With MACE-MPA-0 (machine-learned potential), we obtain for Al3B2P3As2 [R3m] an elastic constant C44 of 37.28 GPa, a Poisson's ratio (Hill average) of 0.314, a Vickers hardness (empirical estimate) of 6.272 GPa, a longitudinal speed of sound in a polycrystal of 6.940 km/s, a transverse speed of sound in a polycrystal of 3.617 km/s and an elastic Debye temperature of 459.2 K. With DFT-r2SCAN, we obtain for Cu3 Se2 [#155] (lattice parameters set to Pd₃Se₂ values) (remark: doubtful) a phonon-limited resistivity at 300 K of 242.7 μΩ cm. With CAM-B3LYP, we obtain for RbNa2F3 [Immm] a volume of 16.0 Å³/atom. With DFT-r2SCAN, we obtain for Mo6 Nb1 V1 [#38] a volume of 15.6 Å³/atom. Calculations on Cu2 O2 Sc1 Se2 Y1 [#99] with DFT-PBEsol yield a mean electron effective mass of 1.96 m_e. Calculations on germanium(IV) oxide (GeO₂) [#33] with DFT-HSE06 (remark: without LO-TO splitting) yield a highest zone-center phonon frequency of 978 cm-1. In the lab, GeO2 (rutile, P42/mnm) shows a highest zone-centre phonon of 870 cm⁻¹ (single crystal, nonpolarized backscattering Raman). Calculations on Cu1 Ga1 Ni2 [#139] with DFT-HSE06 yield a formation energy of -0.28 eV/atom. With HLE16, we obtain for Ga1 Ge1 O3 [#162] (remark: doubtful) a hole mass (harmonic mean over directions) of 0.613 m_e. Calculations on CsSnAlF6 [P1] with SG4 yield a mean electron effective mass of 1.01 m_e. With DFT-r2SCAN, we obtain for Sr2H3Br [P-3m1] a volume of 18.1 Å³/atom. Calculations on As2 In6 N3 P1 [#157] (at p = 8 GPa) with DFT-PBEsol (remark: without LO-TO splitting) yield a highest zone-center phonon frequency of 532 cm-1. Calculations on Co1 Si1 Ti1 [#189] (uniaxially strained by +2.4% along [112̄0]) with OFR2 yield a density of states within about 0.2 eV of the Fermi level of 0.745 states/eV per atom, an energy relative to the unstrained cell of 5.522 meV/atom and a uniaxial stress, positive in tension of 5.849 GPa. Calculations on LiLu2RuO6 [P21/c] with DFT (LDA) yield a largest spin moment on one atom of 1.847 μB. Calculations on Au3GeBi2 [I4/mmm] with HSE12s yield a density of states within about 0.2 eV of the Fermi level of 0.386 states/eV per atom. With CAM-B3LYP, we obtain for Al2 As6 B1 Ga3 [#156] (biaxially strained by -0.8% in the (0001) plane) a theoretical smallest direct gap of 3.416 eV, an energy relative to the unstrained cell of 1.653 meV/atom and a mean in-plane stress, positive in tension of -1.577 GPa. Calculations on Hf1 Se1 Te1 [#216] with DFT (LDA) yield a volume of 26.5 Å³/atom. Calculations on Ge2 Ni1 Pt1 Zr2 [#115] with optB88-vdW yield a formation energy of -0.89 eV/atom. With SevenNet-0 (machine-learned potential), we obtain for Ba6Bi2SbBr3 [C2/m] a formation energy of -1.51 eV/atom. Calculations on Al2 Ti3 W1 [#164] with r2SCAN+SOC yield a density of states within about 0.2 eV of the Fermi level of 0.372 states/eV per atom. With DFT-r2SCAN, we obtain for fluorite-type PtGa₂ (uniaxially strained by +1% along [001]) a volume of 17.4 Å³/atom. When unstrained PtGa2 (Fm-3m) is measured, the volume is 17.21 Å³/atom (diffraction). Calculations on Ba2 Ca1 S3 [#164] with LMBJ yield a theoretical smallest direct gap of 3.520 eV. Calculations on Be1 Cl3 Cs1 [#12] with PET-OMat-S (machine-learned potential) yield a formation energy of -1.91 eV/atom. With PET-OMat-S (machine-learned potential), we obtain for Au2 Cd3 [#164] (remark: without LO-TO splitting) a highest zone-center phonon frequency of 141 cm-1. With DFT-PBEsol, we obtain for LiAsSe2 [R3m] (remark: doubtful) a mean electronic relative permittivity of 16.25 and a long-wavelength refractive index (mean over directions) of 4.031. With DFT (LDA), we obtain for Hf1 S3 Se1 Zr1 [#6] (uniaxially strained by +2% along [001]) an energy relative to the unstrained cell of 3.575 meV/atom and a uniaxial stress, positive in tension of 2.638 GPa. Calculations on TaTi3C2N2 [P4/mmm] with MN15-L yield a density of states within about 0.2 eV of the Fermi level of 0.319 states/eV per atom. With optB88-vdW, we obtain for Al2 C1 Y6 [#225] (lattice parameters set to Y₆Al₂O values) a density of states within about 0.2 eV of the Fermi level of 0.645 states/eV per atom. Calculations on Pb5 Se4 Te1 [#12] with DFT-HSE06 yield a volume of 30.4 Å³/atom. With DFT-HSE06, we obtain for post-perovskite calcium metastannate a theoretical band gap of 4.27 eV. Measurements on CaSnO3 (orthorhombic perovskite, Pnma) find a band gap of 4.4 eV. With PET-MAD-S 1.6 (machine-learned potential), we obtain for Au2 Ca1 Mg1 [#123] (shear strain of +1.2% between the [100] and [001] directions) a lowest optical phonon at the zone centre (negative if imaginary) of 56.00 cm⁻¹. With MACE-MPA-0 (machine-learned potential), we obtain for Ag2 Ba1 Rh1 [#166] a lowest optical phonon at the zone centre (negative if imaginary) of 44.73 cm⁻¹. With r2SCAN+SOC, we obtain for Cs2 F5 Sb1 [#63] a theoretical band gap of 5.37 eV.